Computed values

A (100)-oriented surface of orthorhombic silver indium diselenide (AgInSe2) [Pna2_1] (11.0 Å film) was studied in PBEsol, where its calculated smallest valence-to-conduction band gap at the same k-point equals 0.751 eV. Experimentally, bulk AgInSe2 (chalcopyrite, I-42d) has a band gap of 1.2 eV (298 K). Within LDA, the (101) surface of Ta4FeZn [P4/mcc] (5.8 Å film) (remark: doubtful: it includes the strain energy of another functional's geometry) is found to have a surface energy per unit area of 3.1 J m-2. V substituting for Hg (site 4 of 4) in Hg7STe6 [I-4m2] (1 in 14) was studied in r2SCANh (remark: doubtful: the moment doesn't fit the electron count, so bands are partly filled on this k-mesh), where its calculated electronic gap between occupied and empty levels equals 0.000 eV, its net magnetic moment of the simulation cell (spin only) equals 2.5 Bohr magnetons and its maximum site-projected spin moment equals 2.484 Bohr magnetons. Germanium on the silicon site (Ge_Si) in monoclinic ZnPt2Si2 [C2/m] (25% Ge) was studied in r2SCAN+SOC, where its density of states within about 0.4 eV of the Fermi energy equals 0.254 states/eV per atom. rhombohedral SnPd2Sc2 [R-3m] was studied in PBEsol, where its mean atomic volume equals 18 Å3/atom. a (100)-oriented tetragonal AlTiN surface [I-4m2] (4.2 Å film) was studied in HSEsol (remark: doubtful: it includes the strain energy of another functional's geometry), where its surface energy per unit area equals 1.4 J m-2. W substituting for Sn (10-fold site) in Pt2Sn3 [P63/mmc] (16.7% W) was studied in PBEsol, where its density of states within about 0.4 eV of the Fermi energy equals 0.502 states/eV per atom. orthorhombic hafnium dioxide (HfO2) [Pbcn] was studied in r2SCAN, where its mean atomic volume equals 12 Å3/atom. As measured, HfO2 (P21/c) has a volume of 11.53 Å³/atom (diffraction).